K2YO6Br (Fm-3m, cubic) by DD-r2SCANH+SOC -> calculated E_gap 3.81 eV
Hf3ZrSe8 (P2/m) by DFT-PBEsol (remark: doubtful: it relaxed to a cell whose proportions differ from the given one's by over 8%; without LO-TO splitting) -> maximum zone-center phonon frequency (no LO-TO splitting) 261 cm-1
HfNbC2 (R-3m), +3% biaxial strain in the (11-20) plane, other dimensions held by DFT-HSE06 (remark: doubtful: the average over energy may be far from the value at the Fermi level itself, and can even change the other way) -> average DOS within approximately ±0.2 eV of the Fermi level 0.292 states/eV per atom
Fe2B (C2/m, monoclinic) by DFT-PBEsol -> magnetization M 1.14 μB/atom; vs experimental value: Fe2B (I4/mcm): net moment 1.27 μB/atom (at a low temperature, by magnetometry, on a single crystal)
Co4PtNi (P6/mmm, hexagonal), at 3 GPa by DFT-r2SCAN -> volume 11.6 Å^3/atom
Cs3Li3As2 (R-3m, rhombohedral) by DFT-PBEsol -> effective mass of electrons 0.19 m_0
zincblende CdSe, +1.5% biaxial strain in the (111) plane by WC -> strain-induced change in total energy 3.174 meV/atom, ⟨σ_∥⟩ (tension positive) 1.234 GPa
PtIn2 (I4/mcm) by DFT-PBEsol -> volume 20.1 Å^3/atom; vs experimental value: PtIn2 (Fm-3m): volume 21.37 Å³/atom (diffraction)
NaLiSc2Te4 (I-4, tetragonal) by DFT-PBEsol -> volume 35.2 Å^3/atom
AgTlSe2 (R-3m, rhombohedral), +2.4% biaxial strain in the (11-20) plane, other dimensions held by DFT-HSE06 (remark: doubtful: the cells may differ in a second way, such as a distortion that only some of them made, so their differences needn't come from the stated change) -> average DOS within approximately ±0.2 eV of the Fermi level 0.098 states/eV per atom, strain-induced change in total energy -6.957 meV/atom, ⟨σ_∥⟩ (tension positive) 1.073 GPa
HfZr3In2 (P-3m1, trigonal) by revTPSS -> average DOS within approximately ±0.4 eV of the Fermi level 1.036 states/eV per atom
Ag2SeS (Cm, monoclinic) by HISS (remark: doubtful: it relaxed to a cell whose proportions differ from the given one's by over 8%) -> volume 21.9 Å^3/atom
CsRb2KH4 (P4/mmm, tetragonal) by revTPSS -> volume 27.9 Å^3/atom
Zn3GeAl (P63mc, hexagonal) by DFT-PBEsol -> ΔH_f 0.09 eV/atom
Mo2InSn3 (Fmm2, orthorhombic) by DFT-r2SCAN -> ρ 8.766 g cm⁻³, ⟨d_NN⟩ 2.830 Å, a-axis lattice constant 5.372 Å, unit cell dimension b 9.714 Å, lattice parameter c 9.625 Å, In-site bond length averaged over the 15 nearest neighbours 3.296 Å
Rb2AgInI4 (P2/m) by AM05 -> relative permittivity ε_r (electronic contribution, averaged over directions) 4.107, long-wavelength refractive index n_∞ averaged over polarisation directions 2.027
Y4GaN5 (Immm, orthorhombic) by SevenNet-0 (machine-learned potential) -> volume 13.9 Å^3/atom
Cd4Hg2S4TeSe (P1, triclinic), +1.5% biaxial strain in the (001) plane by PBEsol0 -> calculated E_gap 1.65 eV
TaIrPtAl (R3m, rhombohedral) by DFT-PBEsol (remark: doubtful) -> ⟨d_NN⟩ 2.709 Å, a-axis lattice constant 4.432 Å, lattice parameter c 10.88 Å, Pt-site bond length averaged over the 8 nearest neighbours 2.716 Å
Cd2SiTe4 (I-42m, tetragonal) by DFT (LDA) (remark: doubtful) -> hole effective mass (harmonic mean over directions) 0.255 m_0
LiMgLaPd2 (I-4m2, tetragonal), +0.8% uniaxial strain along [100] by DFT-r2SCAN -> lattice parameter c 12.63 Å, ρ 6.207 g cm⁻³, ⟨d_NN⟩ 2.787 Å, minimum distance from La to its nearest neighbors 3.155 Å, longest La bond length in the first coordination shell 3.157 Å, mean ε_trans -0.260 %
In3PSb2 (P3m1, trigonal) by PET-OMat-S (machine-learned potential) -> softest optical mode frequency at q = 0 (negative if unstable) 27.01 cm-1
Sr2LiO2Br (R-3m) by r2SCAN+D4 -> ΔH_f -2.58 eV/atom
ScIn2AuO6 (P-1) by DFT-r2SCAN (remark: without LO-TO splitting) -> maximum zone-center phonon frequency (no LO-TO splitting) 658 cm-1
Cd2PdPtH8 (C2/m), on the lattice of Ca2PdPtH8 by HSE12+SOC -> calculated E_gap 2.43 eV
PtNi2Si2 (P4/mbm) by DFT-HSE06 -> calculated E_gap 0.00 eV
Ge2STeSe2 (Cm, monoclinic), on the lattice of Si2STeSe2 by rVV10 (remark: without LO-TO splitting) -> maximum zone-center phonon frequency (no LO-TO splitting) 372 cm-1
HfTiNiSi3 (Amm2, orthorhombic) by MACE-MPA-0 (machine-learned potential) -> softest optical mode frequency at q = 0 (negative if unstable) 101.8 cm-1
TiAu4 (I4/m, tetragonal) by EAM (force field) -> softest optical mode frequency at q = 0 (negative if unstable) 71.22 cm-1
Al5NP3As (R3m) by GFN1-xTB (tight binding) -> volume 19.7 Å^3/atom
Ti6N (P-31m) by DFT-HSE06 -> compression modulus 153 GPa
GaCu3 (Pm-3m) by DFT (LDA) -> softest optical mode frequency at q = 0 (negative if unstable) 161.2 cm-1